First-principles data

Task: estimate the r2SCAN+rVV10 result for ordered PdSi1.5Ge0.5 in Pn-3m, no. 224 (remark: doubtful: it includes the strain energy of another functional's geometry).
Answer: formation energy from the elements -0.1 eV per atom

Q: What does r2SCAN give for ordered Ba0.5Ca0.5Al2O4 in Pm, no. 6 (-2.25% (100) biaxial strain)?
A: The strong optical absorption onset E_onset at 10 μm⁻¹ is 5.990 eV, the optical reflectance for 589 nm light is 8.446 %, the n at 589 nm is 1.819, the imaginary part of the refractive index at 589 nm is 0.000, the n at 193 nm is 2.143 and the imaginary part of the refractive index at 193 nm is 0.256.

Task: estimate the r2SCAN result for Ba2SrLu4O9 in R32 (at 5 GPa).
Answer: harmonic mean of the directional hole effective masses 1.056 m_0

Q: What does MACE-MPA-0 (machine-learned potential) give for intermetallic Ta3V2Mo4 in P-3m1, no. 164?
A: The lowest optical phonon frequency at Γ (imaginary shown as negative) is 99.45 1/cm.

Task: estimate the HSE12s result for NbRu5CoAl5 in I-4m2 (at 6 GPa).
Answer: density of states within about 0.4 eV of the Fermi energy 0.311 states/eV per atom

Task: estimate the LDA result for In2Al2PAs3 in Cmmm (at 2 GPa).
Answer: density of states within about 0.2 eV of the Fermi energy 0.469 states/eV per atom

Q: What does HSE06 give for delafossite CuScO2 in R-3m (remark: doubtful)?
A: The harmonic mean of the directional hole effective masses is 3.449 m_0.

Q: What does PBEsol+D3(BJ) give for lutetium iodide in P6_3/m, no. 176 (+3.6% [0001]/[11-20] shear strain) (remark: doubtful: the differences between the cells may be largely numerical noise or rounding)?
A: The CBM effective mass is 0.73 m_0.

Task: estimate the r2SCAN-L result for Au3TeO3F3 in R3, no. 146.
Answer: cell volume per atom 16 Å^3/atom

Task: estimate the r2SCAN result for intermetallic AgCu8 in P-31m, no. 162 (remark: doubtful: the k-mesh, or the interpolation on it, may be too coarse).
Answer: density of states within about 0.2 eV of the Fermi energy 0.250 states/eV per atom

Task: estimate the PBEsol result for Cu2MgGeS2Te2 in C2, no. 5.
Answer: harmonic mean of the directional hole effective masses 0.246 m_0

Q: What does r2SCAN+D3(BJ) give for C5H5Cl3Ti in P2_1/m, no. 11 (0.5 GPa)?
A: The unit-cell edge length a is 6.390 Å, the cell length b is 10.27 Å, the lattice constant c is 6.455 Å, the calculated density is 1.927 g/cm^3, the mean nearest-neighbour distance is 1.407 Å and the shortest Ti nearest-neighbour distance is 2.227 Å.
Measurements on C5H5Cl3Ti (P21/m) find a = 6.589, b = 10.395, c = 6.69 Å (296 K, X-ray diffraction, on the paper's own axes).

Q: What does PET-OMat-S (machine-learned potential) give for ZrCo2Ge3 (zirconium cobalt germanide) in I4/mmm, no. 139?
A: The formation energy from the elements is -0.4 eV per atom.

Q: What does PBEsol give for Sr2Cu2CdO2Se2 in I4/mmm (on the lattice of Sr2Cu2ZnO2Se2)?
A: The incompressibility is 113 GPa.

Task: estimate the r2SCAN result for BaAg2P2 (barium silver phosphide) in I4/mmm, no. 139.
Answer: cell volume per atom 21 Å^3/atom

Task: estimate the WC result for rutile lead dioxide.
Answer: cell volume per atom 14 Å^3/atom
Experiment gives it a volume of 13.88 Å³/atom (diffraction).